Simulation summary

Crystal; Space group; System; observed; Method; Result
BLiSe2; P3m1; -; -; DFT (LDA); atomic volume 17.2 A^3/atom
ordered Mg0.25Cd0.375Zn0.375O; P3m1; +2.4% strain along the [0001] axis, no transverse cell relaxation; -; MACE-MPA-0 (machine-learned potential); "energy relative to the unstrained structure 4.281 meV atom⁻¹; stress along the uniaxial loading direction (positive for tension) 4.069 GPa"
ordered In0.5Al0.5P; P-4m2; -; In0.5Al0.5P (zincblende random alloy, F-43m): smallest direct gap = 2.6 eV (film, low-temperature optical absorption); PBE0@PBE; calculated smallest valence-to-conduction band gap at the same k-point 3.158 eV
Bi2GeTe4; R-3m; -; volume = 29.61 Å³/atom (diffraction); rev-vdW-DF2; atomic volume 32.5 A^3/atom